At the HISS level, Ti$_2$Te$_3$ (R$\bar{3}$) shows a near-Fermi-level density of states (DOS, window half-width ≈ 0.4 eV) of 0.451 states/eV per atom.
At the HSE06+D3(BJ) level, S-site I (IS) (site 4 of 4) in 6R-TaS$_2$ (R3m) (1 in 16) (remark: doubtful: this method may have relaxed the cell to another structure than the given one) shows a near-Fermi-level density of states (DOS, window half-width ≈ 0.4 eV) of 0.356 states/eV per atom.
According to optPBE-vdW, ScMg$_{11}$B$_4$N$_{12}$ (Cmmm) (middle pair) (remark: doubtful: it includes the strain energy of another functional's geometry) has a defect–defect interaction energy (negative if attractive) of 0.304 eV.
At the GGA-PBEsol level, neutral antisite Se on the S sublattice (SeS) (site 2 of 5) in ordered ZnS$_{0.625}$Se$_{0.125}$Te$_{0.25}$ (P3m1) (48-atom cell) shows a computed largest eigenvalue gap in the neighborhood of the Fermi level of 0.242 eV and a computed HOMO-LUMO gap of 0.242 eV.
According to HSE06, the (010) MnBiSe$_3$ surface (P2$_1$/m) (5.5 Å film) has a computed band gap E$_g$ of 0.00 eV.
According to r2SCAN+rVV10, Zn-site Mn (MnZn) in ordered Cd$_{0.75}$Zn$_{0.25}$S$_{0.75}$Te$_{0.25}$ (Cm) (1 in 4) has a total spin moment per cell of 5 μB and a highest spin magnetic moment among all atomic sites of 4.373 μB.
According to HSE06, a (10$\bar{1}$0) slab of AgCa$_2$ (about 7 Å thick) has a computed band gap E$_g$ of 0.00 eV.
According to GGA-PBEsol, GaRh$_5$Y$_6$ (C2/m) has a near-Fermi-level density of states (DOS, window half-width ≈ 0.4 eV) of 0.546 states/eV per atom.
According to r²SCAN, Ga$_4$AsP$_2$Bi (P$\bar{4}$2m) has a Ga$_4$As$_3$Bi–Ga$_4$P$_3$Bi mixing energy (P$\bar{4}$3m endmembers as reference) of 3.134 meV atom⁻¹.
At the vdW-DF-cx level, the (010) CdNa$_6$Ge$_2$ surface (C2/m) (7.8 Å film) shows a computed band gap E$_g$ of 0.00 eV.
According to HSE12, Mo-site Hf (HfMo) (site 2 of 2) in β′-MoO$_3$ (1 in 8) (remark: doubtful) has a computed largest eigenvalue gap in the neighborhood of the Fermi level of 2.452 eV. Measurements on undoped MoO3 (orthorhombic layered, Pnma) find a band gap of 3.0 eV.
According to HSE06, a neutral P-on-Al antisite (site 1 of 5) in Al4P3As (Amm2) (32-atom cell) has a computed largest eigenvalue gap in the neighborhood of the Fermi level of 0.953 eV and a computed HOMO-LUMO gap of 0.148 eV.
According to r²SCAN, Bi substituting for Sn (site 1 of 2) in BaSrSn2Se4 (P2/m) (1 in 8) has a computed largest eigenvalue gap in the neighborhood of the Fermi level of 0.871 eV and a computed HOMO-LUMO gap of 0.000 eV.
At the optB88-vdW level, NbNi2 (P63/mmc) shows a near-Fermi-level density of states (DOS, window half-width ≈ 0.4 eV) of 1.363 states/eV per atom.
At the HSE06 level, a neutral vacancy on the Hf sublattice (VHf) (site 3 of 3) in ZrHf$_5$N$_5$ (C2/m) (33-atom cell, from the pure elements) (remark: doubtful: it includes the strain energy of another functional's geometry) shows an E$_{form}$ of 2.84 eV.
At the HSE06 level, the (110) PtLaAs surface (I4$_1$md) (4.5 Å film) (remark: doubtful: it includes the strain energy of another functional's geometry) shows a surface energy γ of 1.03 J/m2.
According to GGA-PBEsol, a (001) slab of Sn$_2$Ca$_4$N (about 7 Å thick (on the ordered crystal's own axes), with Sr for the outermost Ca) has a mean nearest-neighbour distance of 2.681 Å, a distance between the outermost atomic planes of 5.087 Å and a nearest-neighbour distance from a substitution site to the rest of the slab of 2.543 Å.
At the r²SCAN level, a neutral vacancy on the Pd sublattice (VPd) (site 4 of 4) in Pd$_9$Nb$_2$Y (I4/mmm) (24-atom cell) shows a near-Fermi-level density of states (DOS, window half-width ≈ 0.4 eV) of 0.456 states/eV per atom.
At the r²SCAN level, Ag$_2$V$_3$ (Fmmm) shows a near-Fermi-level density of states (DOS, window half-width ≈ 0.4 eV) of 0.788 states/eV per atom.
According to PET-OMat-S (machine-learned potential), the (100) surface of TaRh8 (I4/mmm) (8.1 Å film) has a surface energy γ of 2.36 J/m2.
At the HSE06 level, Ba-site La (LaBa) in Hf$_2$SrBa$_2$O$_7$ (I4/mmm) (1 in 4) (remark: doubtful) shows a computed largest eigenvalue gap in the neighborhood of the Fermi level of 4.304 eV, a total spin moment per cell of 0.002 μB and a highest spin magnetic moment among all atomic sites of 0.031 μB.
At the PBEsol+DMFT level, Cr$_5$RbS$_8$ (C2/m) shows a largest paramagnetic-state d-shell local moment at long times of 3.012 μB and a largest equal-time local magnetic moment of any d shell of 3.241 μB.
According to rMS-RPBEl, Bi$_2$ScSe$_2$S$_2$Cl (Cm) (remark: doubtful: it includes the strain energy of another functional's geometry) has a formation enthalpy of -0.79 eV per atom.
According to GGA-PBEsol, N-site O (ON) in Co$_2$CaB$_2$N (I4/mmm) (1 in 5) has a near-Fermi-level density of states (DOS, window half-width ≈ 0.4 eV) of 0.644 states/eV per atom, a total spin moment per cell of 0.001 μB and a highest spin magnetic moment among all atomic sites of 0.000 μB.
At the r²SCAN level, Te substituting for As in Ga3P2As (C2/m) (1 in 6) shows a length of lattice vector a of 13.24 Å, a cell parameter along the b axis of 3.904 Å, a c lattice constant of 11.14 Å, an average distance from the impurity site to the 4 nearest atoms of 2.658 Å and a volumetric strain based on volume per atom of 1.541 %.
According to r²SCAN, AlFeRuTi (F$\bar{4}$3m) has a total magnetic moment per atom of 0.23 μ_B/atom.
According to r²SCAN, Si-site Cd (CdSi) in SiO$_2$ (I$\bar{4}$2d) (1 in 16) has a length of lattice vector a of 5.006 Å, a c lattice constant of 7.338 Å, an average distance from the impurity site to the 4 nearest atoms of 2.074 Å and a volumetric strain based on volume per atom of 2.686 %.
At the GGA-PBEsol level, a (001) slab of PdV (about 12 Å thick) shows a near-Fermi-level density of states (DOS, window half-width ≈ 0.2 eV) of 1.255 states/eV per atom.
According to r²SCAN, the (100) CrMoW surface (P4/nmm) (4.6 Å film) has a surface energy γ of 3.77 J/m2.
According to HISS+SOC, the (100) SnNi$_2$Sb surface (Pmmn) (11.9 Å film) has a work function φ of 4.82 eV.
According to HSE06, a neutral Na vacancy (site 1 of 4) in Na4FeO3 (Cc) (32-atom cell) has a highest spin magnetic moment among all atomic sites of 3.404 μB.
According to LDA, Ni$_2$YMgSi$_2$ (P$\bar{3}$m1) (remark: doubtful: it includes the strain energy of another functional's geometry) has a formation enthalpy of -0.70 eV per atom.